ordered Sn$_{0.5}$Ge$_{0.5}$O$_2$ [P2$_1$/c] (-0.8% biaxial strain in the (001) plane) was studied in PET-MAD-S 1.6 (machine-learned potential), where its softest optical mode frequency at q = 0 (negative if unstable) equals 64.49 cm-1. Within PET-OMAD-S (machine-learned potential), ordered In$_{0.5}$Ga$_{0.25}$Al$_{0.25}$Sb [Pm] is found to have a softest optical mode frequency at q = 0 (negative if unstable) of 36.98 cm-1. Within MACE-MPA-0 (machine-learned potential), TiWAl$_2$Ni$_2$ [Imm2] is found to have a softest optical mode frequency at q = 0 (negative if unstable) of 67.76 cm-1. Within MACE-MPA-0 (machine-learned potential), ordered NaMg$_{0.5}$Cd$_{0.5}$ [P6$_3$/mmc] is found to have a softest optical mode frequency at q = 0 (negative if unstable) of 42.90 cm-1. BiCu$_2$InO$_4$ [P2/m] was studied in DFT-PBE, where its softest optical mode frequency at q = 0 (negative if unstable) equals 33.83 cm-1. InBNP [P3m1] was studied in PET-OMat-S (machine-learned potential), where its softest optical mode frequency at q = 0 (negative if unstable) equals 126.2 cm-1. LaBiAl$_2$O$_6$ [P$\bar{3}$m1] was studied in MACE-MPA-0+D3(BJ) (machine-learned potential), where its softest optical mode frequency at q = 0 (negative if unstable) equals 70.09 cm-1. GaAl2Sb3 [P3m1] was studied in DFT (LDA), where its softest optical mode frequency at q = 0 (negative if unstable) equals 43.76 cm-1. Co$_2$P (dicobalt phosphide) [Fm$\bar{3}$m] (on the lattice of Ir2P) was studied in PET-OMat-S (machine-learned potential), where its softest optical mode frequency at q = 0 (negative if unstable) equals 175.0 cm-1. SrCo$_3$O$_4$ [Pm$\bar{3}$m] was studied in PET-OMat-S (machine-learned potential), where its softest optical mode frequency at q = 0 (negative if unstable) equals -173.6 cm-1. Within DFT-PBEsol, Ag$_2$SeBr$_6$ [Fm$\bar{3}$m] is found to have a softest optical mode frequency at q = 0 (negative if unstable) of -91.21 cm-1. Within PET-MAD-S 1.6 (machine-learned potential), TaVCN [Cm] is found to have a softest optical mode frequency at q = 0 (negative if unstable) of 213.6 cm-1. HfZrO4 [P-4m2] (-0.8% biaxial strain in the (001) plane) was studied in DFT-PBEsol, where its softest optical mode frequency at q = 0 (negative if unstable) equals 112.2 cm-1 and its mean electronic dielectric constant ε$_∞$ equals 5.359. AgCuAl$_3$ [P3m1] was studied in PET-OMat-S (machine-learned potential), where its softest optical mode frequency at q = 0 (negative if unstable) equals 86.72 cm-1. Within DFT-PBE, a sheet of C (+2% uniaxial strain in its plane, at right angles to a shortest lattice vector, other dimensions held) is found to have a softest optical mode frequency at q = 0 (negative if unstable) of 870.8 cm-1. Within DFT-r2SCAN, CoAl$_2$ [I4/mmm] is found to have a softest optical mode frequency at q = 0 (negative if unstable) of 241.6 cm-1. tetradymite-type Sb2SeTe2 [R-3m] (+3.6% uniaxial strain along [0001]) was studied in DFT (LDA), where its softest optical mode frequency at q = 0 (negative if unstable) equals 47.92 cm-1. Within SevenNet-0 (machine-learned potential), Pt7PdGeSi7 [Pm] is found to have a softest optical mode frequency at q = 0 (negative if unstable) of 10.27 cm-1. Within PBE+D3, Sb$_2$Se$_2$Te [R$\bar{3}$m] (+3% biaxial strain in the (0001) plane, other dimensions held) is found to have a softest optical mode frequency at q = 0 (negative if unstable) of 40.92 cm-1. Within vdW-DF-C09, ordered Mg$_{0.5}$Cd$_{0.5}$Se [P3m1] is found to have a softest optical mode frequency at q = 0 (negative if unstable) of 45.73 cm-1. A two-dimensional crystal of BiSbS$_3$ (+1.6% biaxial strain in its plane) was studied in PET-OMat-S (machine-learned potential), where its softest optical mode frequency at q = 0 (negative if unstable) equals 38.95 cm-1. LiPbP [P4$_2$/mmc] was studied in PET-MAD-S 1.6 (machine-learned potential), where its softest optical mode frequency at q = 0 (negative if unstable) equals -141.2 cm-1. InBSbAs [P3m1] was studied in PET-OMat-S (machine-learned potential), where its softest optical mode frequency at q = 0 (negative if unstable) equals 25.73 cm-1. Within MACE-MPA-0+D3(BJ) (machine-learned potential), BaBrI [F$\bar{4}$3m] (at 4 GPa) is found to have a softest optical mode frequency at q = 0 (negative if unstable) of 105.5 cm-1. MgSiN$_2$ (magnesium silicon nitride) [R3m] (+3% biaxial strain in the (0001) plane, other dimensions held) was studied in PET-OMat-S+D3(BJ) (machine-learned potential), where its softest optical mode frequency at q = 0 (negative if unstable) equals 224.6 cm-1. ordered CsI$_{0.5}$Br$_{0.5}$ [Fm$\bar{3}$m] (+1.6% biaxial strain in the (001) plane) was studied in SevenNet-0 (machine-learned potential), where its softest optical mode frequency at q = 0 (negative if unstable) equals 27.70 cm-1. Within PET-OMat-S (machine-learned potential), a two-dimensional crystal of Si (elemental silicon) is found to have a softest optical mode frequency at q = 0 (negative if unstable) of -129.2 cm-1. Within DFT-PBEsol, Zn3SeTe2 [I-4m2] is found to have a softest optical mode frequency at q = 0 (negative if unstable) of 53.98 cm-1. Within DFT-PBEsol, CdTe [P6222] is found to have a softest optical mode frequency at q = 0 (negative if unstable) of 16.11 cm-1. Within DFT-PBEsol, CuAu-ordered Ga$_{0.5}$Al$_{0.5}$N (+3% shear strain between [110] and [001]) is found to have a softest optical mode frequency at q = 0 (negative if unstable) of 251.2 cm-1 and a mean electronic dielectric constant ε$_∞$ of 5.196. When Ga0.5Al0.5N (alloy, P63mc) is measured, the electronic permittivity is 4.4 (film, in the basal plane, infrared ellipsometry). Within DFT-PBEsol, LaB$_6$ (lanthanum hexaboride) [Pm$\bar{3}$m] (on the lattice of EuB6) is found to have a softest optical mode frequency at q = 0 (negative if unstable) of 187.4 cm-1. zinc-blende mercury(II) selenide (-2.4% biaxial strain in the (111) plane) was studied in DFT (LDA), where its softest optical mode frequency at q = 0 (negative if unstable) equals 142.4 cm-1.